crystal, space group, system, functional, remark, calculated Eg (direct) [eV], experiment
MgCdZn2Te4, Cm, -1.5% biaxial strain in the (001) plane, HSE06@PBE, -, 2.005, -
CdZnSSe, "P3m1, #156", "-3% biaxial strain in (0001), no Poisson relaxation", HSE06@PBE, -, 1.309, "Cd0.5Zn0.5S0.5Se0.5 (wurtzite, P63mc): band gap = 2.45 eV (film, 300 K, optical transmission)"
La2Si2O7, P21/m, +0.5% biaxial strain in the (001) plane, DFT-PBEsol, -, 4.898, -
Mg2SnHfO6, "R3, #146", -, DFT (LDA), -, 3.467, -
InS, -, "two-dimensional crystal, in-plane uniaxial ε = -1.5%, ⊥ shortest lattice translation", DFT-PBEsol, -, 1.771, -
CdZnTe2, P3m1, -1% biaxial strain in the (0001) plane, r2SCAN0, -, 2.496, -
Sn2Ge3SSe4, "Cm, #8", biaxially strained by -1% in the (001) plane, DFT (LDA), doubtful: the gap is so narrow that the bands may be crossed or inverted, 0.050, -
SBr, "Aea2, #41", -, HSE06@PBE, -, 3.082, -
V2TaAsS6, Cm, -, PBE+D3(BJ), doubtful: the gap is so narrow that the bands may be crossed or inverted, 0.152, -
beta-Si3N4, P63/m, started as P63/m, DFT-PBE, -, 4.452, "Si3N4 (cubic spinel, Fd-3m): band gap = 4.8 eV (powder, soft X-ray absorption and emission spectroscopy)"
tetragonal PbTiO3, P4mm, -0.8% biaxial strain in the (001) plane, HSE03, -, 3.612, -
BaPbZr2O6, "Amm2, #38", at a pressure of 12 GPa, DFT-PBE, -, 3.870, -
AlGaAs2, "P3m1, #156", keeping the AlGaP2 lattice, HSE06@PBE, -, 2.073, -
P2Te2S, -, two-dimensional crystal, LDA (VWN)+SOC, -, 0.745, -
HfZrTi2O8, "Pm, #6", -, DFT (LDA), -, 2.781, -
Cd3Hg3S5Se, "P3m1, #156", biaxially strained by -3% in the (0001) plane, DFT-HSE06, -, 0.880, -
Rb6AuCuO2, "P-6m2, #187", biaxially strained by +3.6% in the (0001) plane, DFT-PBEsol, -, 0.949, -
zincblende SiGe, -, sheared by +2.25% between the [110] and [001] axes, AM05, -, 1.470, -
BaZnF4, "R-3m, #166", at a pressure of 15 GPa, GLLB-SC, -, 8.812, -
InGa3O6, "R3, #146", "+3% biaxial strain in (0001), no Poisson relaxation", HSE06@PBE, -, 3.540, "In0.5Ga1.5O3 (alloy, monoclinic beta-Ga2O3 type (dominant), C2/m): band gap = 4.55 eV (film)"
Mg3ZnO4, Pm-3m, +1% uniaxial strain along [110], PBE+U, -, 3.124, -
PtZrSSe3, -, "sheet, -1.5% biaxial strain in its plane", GFN1-xTB (tight binding), -, 0.714, -
Zr2Rh2BiSb, "R3m, #160", -, DFT-PBE, -, 1.414, -
AlNbO4, "P-4m2, #115", at a pressure of 8 GPa, HSE06@PBE, -, 4.336, -